DFT results

Al3O14Si2TaZn3 in P321 by r²SCANh -> calculated smallest direct gap 5.131 eV
β-O8U3 by MACE-MPA-0 (machine-learned potential) -> formation enthalpy -3.4 eV per atom [observed: O8U3 (orthorhombic, Amm2): formation enthalpy = -3574.8 kJ/mol (298 K)]
Co-Pt-Cu compound CoPtCu5 in Cm, +2% (001) biaxial strain by DFT-PBEsol -> mean atomic volume 12 Å3/atom
Y-Ir-Al compound YIrAl in P-62m by PET-OMat-S (machine-learned potential) -> formation enthalpy -0.9 eV per atom
dimorphite (As4S3) in Pnma by HSE06+D3 (remark: doubtful: the cell may not be fully relaxed) -> length of lattice vector c 10.57 Å, crystallographic density Dx 3.263 g/cm³ [observed: a = 9.12, b = 7.99, c = 10.1 Å (diffraction, on the paper's own axes), density = 3.58 g/cm³ (dimorphite)]
As2Ga5P3 in C2 by DFT-HSE06 -> mean atomic volume 21 Å3/atom
Al2Ga2S5Se in C2 by SCAN -> hole eff. mass (directional harmonic avg.) 0.647 m_0
Hg6S5Te in C2 by Stillinger-Weber (force field) -> K0 63 GPa
Co-Pd compound Co3Pd in Imm2 by MACE-MPA-0 (machine-learned potential) -> mean atomic volume 12 Å3/atom
Pd-Al compound PdAl2 in Fm-3m by EAM (force field) -> mean atomic volume 18 Å3/atom
Y3PbB in Pm-3m by PET-OMat-S (machine-learned potential) -> VRH shear modulus G 52.93 GPa, polycrystalline Young's modulus (Hill) 123.8 GPa, elastic stiffness constant C11 149.7 GPa, elastic stiffness constant C12 18.59 GPa, elastic stiffness constant C44 45.87 GPa, νH 0.169
Li2Ga2O3Te in C2 by DFT-HSE06 -> calculated smallest direct gap 3.021 eV, hole eff. mass (directional harmonic avg.) 1.357 m_0
yttrium copper telluride (YCuTe2) in C2/m by DFT-PBEsol -> K0 49 GPa
LaNiO3 in R-3c, -1.5% biaxial strain in the (0001) plane by DFT-r2SCAN -> cell length a 5.344 Å, length of lattice vector c 13.25 Å, crystallographic density Dx 7.470 g/cm³, nearest-neighbor distance averaged over all atoms 2.021 Å, shortest bond length from O to its first coordination sphere 1.907 Å, distance from O to its farthest first-shell neighbor 1.907 Å [observed: unstrained LaNiO3 (R-3c): a = 5.452, c = 13.157 Å (295 K, X-ray powder diffraction); unstrained LaNiO3 (rhombohedral, R-3c): density = 7.219 g/cm³]
ScGa2 in Cmcm by DFT-r2SCAN -> mean atomic volume 18 Å3/atom [observed: ScGa2 (Imma): volume = 18.06 Å³/atom (diffraction)]
indium sulfide (InS) in Pnnm, uniaxial strain ε = +0.5% along [001] by DFT-r2SCAN -> effective mass of electrons 0.37 m_0 [observed: unstrained InS (orthorhombic, Pnnm): electron mass = 0.4 m_e]
Cr-Ga compound CrGa3 in I4/mmm by HISS (remark: not the ground state) -> calculated energy gap 0.0 eV
S2Sb3Te in P-3m1 by PET-MAD-S 1.6 (machine-learned potential) (remark: doubtful: it includes the strain energy of another functional's geometry) -> formation enthalpy -0.2 eV per atom
lutetium platinum oxide (Lu2Pt2O7) in Fd-3m, (111) biaxial strain, ε∥ = -3.6%, ε⊥ = 0 by PET-OMAD-S (machine-learned potential) -> E_strain 52.70 meV per atom, direction-averaged in-plane stress σip (positive for tension) -20.30 GPa
Ge5Si10C in P3m1, +2% biaxial strain in the (0001) plane by DFT-HSE06 -> calculated energy gap 0.0 eV
LiAlC4N4 in P-43m by DFT-HSE06 -> calculated energy gap 7.7 eV
Mg-Pd-Al compound MgPd6Al in P4/mmm by vdW-DF2 -> electronic density of states near the Fermi level (within about 0.2 eV) 1.038 states/eV per atom
Co-Zn-Sn compound Co2ZnSn4 in R-3m by OFR2 -> calculated energy gap 0.0 eV
Ti-Ni-Ga compound TiNi2Ga in P4/mmm by BEEF-vdW -> electronic density of states near the Fermi level (within about 0.2 eV) 0.825 states/eV per atom, mean magnitude of the group velocity on the Fermi surface 2.618 10⁵ m/s, VRH shear modulus G 48.80 GPa, polycrystalline Young's modulus (Hill) 131.6 GPa, elastic stiffness constant C11 177.2 GPa, elastic stiffness constant C12 134.3 GPa
CrB3 in R-3m by DFT-HSE06 -> calculated energy gap 0.0 eV
BiCaNaO6Ti in F-43m by DFT-PBEsol -> calculated smallest direct gap 1.151 eV
CFN in Pmmn by PBEsol+D3(BJ)-ATM (remark: doubtful: it relaxed to a cell whose proportions differ from the given one's by over 8%) -> mean atomic volume 17 Å3/atom
CO2 in P4_2/mnm by SevenNet-l3i5+D3(BJ) (machine-learned potential) -> structural energy difference relative to the Pnma form 1.72 meV per atom
titanium selenide (TiSe2) in R-3m, +0.8% (0001) biaxial strain by rev-vdW-DF2 -> mean magnitude of the group velocity on the Fermi surface 3.690 10⁵ m/s, E_strain 0.930 meV per atom, direction-averaged in-plane stress σip (positive for tension) 0.900 GPa
thallium sodium silver oxide (TlNa2AgO2) in I4/mmm by MACE-MPA-0 (machine-learned potential) -> mean atomic volume 18 Å3/atom
magnesium lead tin sulfide (MgPb2SnS4) in C2/m by PET-OMat-S (machine-learned potential) -> formation enthalpy -0.7 eV per atom
MoRuSi in Pnma by DFT-HSE06 (remark: doubtful: it includes the strain energy of another functional's geometry) -> formation enthalpy -0.5 eV per atom